mBJ gives SnSiO₄ (space group C2) (+1.2% biaxial strain parallel to (010)) a conduction-band effective mass of 0.90 m0. GGA-PBE predicts that Sr₂MgIrO₆ (space group Fm3̄m) (-2.4% biaxial strain parallel to (001)) (remark: not the ground state) has a magnetization M of 0.18 μB per atom. GGA-PBEsol predicts that ScBiFe₂O₆ (space group R3) (ferromagnetic (0001) sheets with alternating magnetization) has a theoretical minimum direct band gap of 0.915 eV. GFN1-xTB (tight binding) predicts that SnSi₅N₈ (space group R3̄m) has a conduction-band effective mass of 0.29 m0. GGA-PBEsol gives B20 rhodium germanide (space group P2₁3) a volume of 14.2 Å³/atom. When RhGe (Pnma) is measured, the volume is 15.01 Å³/atom (diffraction). MACE-MPA-0 (machine-learned potential) gives zincite (zinc oxide) (+0.75% biaxial strain parallel to (0001)) a volume of 12.5 Å³/atom. As measured, unstrained ZnO (P63mc) has a volume of 11.80 Å³/atom (diffraction). EAM (force field) gives TiMoCu (space group F4̄3m) (remark: without LO-TO splitting) a maximum zone-center phonon frequency (no LO-TO splitting) of 223 cm-1. GGA-PBE predicts that W₂MoO₉ (space group Cmmm) (-0.8% biaxial strain parallel to (100)) has an a of 7.478 Å, a cell length b of 12.79 Å, a lattice parameter c of 3.799 Å, a density ρ of 5.555 g/cm³, a ⟨dNN⟩ of 1.905 Å and a shortest W nearest-neighbour distance of 1.899 Å. PBE0@PBE gives GeSiO₄ (space group C222₁) a theoretical VBM–CBM gap of 6.92 eV. GGA-PBEsol predicts that alpha-PbO2-type tin dioxide has a θD^el of 497.5 K. In experiments on SnO2 (rutile, P42/mnm), the Debye temperature is 563 K. r²SCAN gives TaSiC₂ (space group P6₃mc) (remark: without LO-TO splitting) a maximum zone-center phonon frequency (no LO-TO splitting) of 722 cm-1. GGA-PBE predicts that Dy4Mn5Co3 (space group P63/mmc) has a volume of 15.7 Å³/atom. GGA-PBE gives Ge3Si3N8 (space group P-6) (-3% biaxial strain in the (0001) plane) a conduction-band effective mass of 0.41 m0. SevenNet-0 (machine-learned potential) predicts that Li₂TaNbP₂I₂ (space group P6̄m2) (remark: without LO-TO splitting) has a maximum zone-center phonon frequency (no LO-TO splitting) of 428 cm-1. GW (G0W0 from PBEsol) gives Ga₂AlPAs₂ (space group I4̄m2) (+2% biaxial strain parallel to (001)) a theoretical minimum direct band gap of 1.534 eV. r²SCAN gives rocksalt strontium oxide (at 4 GPa) a melting temperature of 3195 K. In the lab, SrO (cubic, Fm-3m) at ambient pressure shows a melting point of 2532 °C. r²SCAN gives ZrTaNb2N4 (space group P-6m2) a volume of 11.0 Å³/atom. GGA-PBEsol gives Ti₃Nb₂Al₃ (space group P6₃/mcm) a volume of 16.9 Å³/atom. GGA-PBE gives InGa₃AlN₅ (space group Cm) (+3% strain along the [100] axis, no transverse cell relaxation) a conduction-band effective mass of 0.13 m0. GGA-PBEsol gives Na3Hg (space group Fm-3m) an electronic density of states near the Fermi level (within about 0.2 eV) of 0.413 states/eV per atom and a ⟨vF⟩ of 8.039 10⁵ m/s. rev-vdW-DF2 gives W2O5 (space group Cmmm) (-0.5% biaxial strain in the (001) plane) an electronic density of states near the Fermi level (within about 0.2 eV) of 0.262 states/eV per atom, a strain energy of 1.254 meV per atom and an average in-plane stress (tensile positive) of -2.678 GPa. GGA-PBE predicts that VNbCN (space group P3m1) has a volume of 9.9 Å³/atom. GGA-PBEsol predicts that GaAl2PAs2 (space group Cm) (-2.25% biaxial strain in the (001) plane, other dimensions held) has a theoretical VBM–CBM gap of 1.12 eV. GGA-PBE gives Al₃TaO₇ (space group C222₁) (remark: doubtful) a direction-averaged hole mass mh (harmonic mean) of 1.885 m0.